Simulation summary

Crystal	Symmetry	System	Method	Remark	Result	experiment
NbWSSe3	P3m1	-	LDA	-	mean density of states in a window of roughly ±0.4 eV centred on EF 0.416 states/eV per atom	-
alpha-Sc	-	-	r2SCAN	-	mean density of states in a window of roughly ±0.2 eV centred on EF 1.931 states/eV per atom; mean magnitude of the group velocity on the Fermi surface 2.366 10⁵ m/s	-
trigonal HfSeTe	P3m1	ultrathin sheet, number of layers: 1	vdW-DF-C09	doubtful: it includes the strain energy of another functional's geometry	formation energy from the elements -0.99 eV atom⁻¹	-
orthorhombic In3P2As	Imm2	(100) slab, 8.3 Å thick	LDA	-	calculated energy band gap 1.09 eV	-
Sn2S3Se	P21/m	sheet, 1 layer	HSE06@PBE	-	calculated smallest direct gap 1.896 eV	-
monoclinic SnGeSb4Te8	Cm	-	MACE-MPA-0+D3(BJ) (machine-learned potential)	-	formation energy from the elements -0.16 eV atom⁻¹	-
tetragonal Ge	P4_32_12	-	PET-OMat-S (machine-learned potential)	-	V/N 21.6 Å^3/atom	volume 20.45 Å³/atom (diffraction)
Zn3Si2GeCl18	-	ultrathin sheet	PBE	-	VBM depth below vacuum 7.60 eV	-